Calculations on a (10-10)-oriented InAlO3 surface [#194] (5.6 Å slab) with GGA-PBEsol yield a theoretical band gap of 1.5 eV.
Calculations on a (001)-oriented Hf2Cd surface [#139] (13.7 Å slab) with DFT-LDA yield a theoretical band gap of 0.0 eV.
Calculations on the (001) surface of SnGeO4 [I41/a] (8.2 Å film) with HSE06@PBE yield a theoretical band gap of 2.6 eV.
With GGA-PBE, we obtain for a (110)-oriented Li2ClBr surface [#123] (21.4 Å slab) a theoretical band gap of 5.4 eV.
Calculations on a (110)-oriented SnS2 surface [#122] (15.2 Å slab) with HSE06@PBE yield a theoretical band gap of 2.5 eV. Experiment gives bulk SnS2 (P-3m1) an optical gap of 2.29 eV (300 K, piezoreflectance).
Calculations on Mg2CdC3N6 [C2/m] with DFT-LDA yield a theoretical band gap of 2.7 eV.
Calculations on a (001) film of MgTe (about 12 Å thick, with S for the outermost Te) with HSE06@PBE yield a theoretical band gap of 1.8 eV.
Calculations on Cs2H6SnO6 [#148] with PBE0@PBE yield a theoretical band gap of 6.0 eV.
With HSE, we obtain for a (11-20)-oriented Mg3ZnO4 surface [#166] (6.0 Å slab) a theoretical band gap of 2.9 eV.
With PBE0@PBE, we obtain for a (11-20)-oriented LaYO3 surface [#156] (3.8 Å slab) a theoretical band gap of 5.0 eV.
Calculations on KNaAu4 [#186] with PBE+D3 yield a theoretical band gap of 0.0 eV.
With PBE+D3(BJ), we obtain for a nanosheet of delta-GaSe (3 monolayers) a theoretical band gap of 1.3 eV. When GaSe (P63mc) is measured, the band gap is 2.3 eV (film, 3 layers, 77 K, scanning tunnelling spectroscopy).
With GGA-PBE, we obtain for the (111) surface of diamond cubic Si [Fd-3m] (15.7 Å film, hydrogen-capped) a theoretical band gap of 0.9 eV. Experiment gives bulk Si (cubic, Fd-3m) a band gap of 1.12 eV (298 K).
Calculations on monoclinic ZrO2 [P21/c] with HSE06@PBE yield a theoretical band gap of 5.6 eV. As measured, it has a band gap of 5.3 eV.
With HSE06@PBE, we obtain for a nanosheet of Bi2Sb2S3Te3 [#12] (1-layer-thick film) a theoretical band gap of 1.2 eV.
With HSE03, we obtain for a (11-20)-oriented GaAlNP surface [#156] (5.2 Å slab) a theoretical band gap of 1.8 eV.